First-principles data

crystal  space group  case  method  result  experiment
chalcopyrite cadmium silicon arsenide  -  gap: HSE06, wavelength: 589, thickness: 500  r²SCAN+rVV10 with independent particles and HSE06's gap, where absorption reaches 1 per μm  threshold energy hν for an absorption coefficient of 1 per micron 1.77 eV  -
Cs₃Rb₂OBr₃  P4/mmm, No. 123  -  r²SCAN+rVV10  volume per atom 40.5 Å^3/atom  -
ZrAl  P4/mmm, No. 123  -  DFT (r2SCAN)  heat of formation -0.48 eV/atom  ZrAl (Cmcm): formation enthalpy = -106 kJ/mol (Knudsen effusion)
SmReB2  Pnma  -  DFT (r2SCAN)  heat of formation -0.48 eV/atom  -
CdTi₂S₄  Fd3̄m, No. 227  -  DFT (r2SCAN)  volume per atom 20.5 Å^3/atom  -
ThScMn₄  Cmc2₁, No. 36  -  DFT (r2SCAN)  heat of formation -0.07 eV/atom  -
CsInSe₂  C2/c, No. 15  -  HSE06 with spin-orbit coupling  difference between the direct and fundamental band gaps (HSE06+SOC) 0.00 eV; HSE06 energy gap without minus with spin-orbit interaction 0.10 eV  -
Ag₅PTe₄  Cmc2₁, No. 36  -  hybrid DFT (HSE06)  computed band gap E_g 0.71 eV  -
NaSrBi  F4̄3m, No. 216  -  DFT-PBE  volume per atom 39.5 Å^3/atom  -
Li₂AuF₅  P2₁/c, No. 14  -  DD-r²SCANH with spin-orbit coupling  bandgap difference (lowest direct − fundamental, DD-r2SCANH) 0.19 eV  -
KAg₂AcTe₄  I4mm, No. 107  -  r²SCAN+rVV10  modulus of rigidity 13 GPa; modulus of elasticity 34 GPa  -
LiIO₄ (lithium periodate)  P2₁2₁2, No. 18  -  DFT (r2SCAN)  volume per atom 10.9 Å^3/atom  LiIO4 (P21/c): volume = 14.40 Å³/atom (diffraction)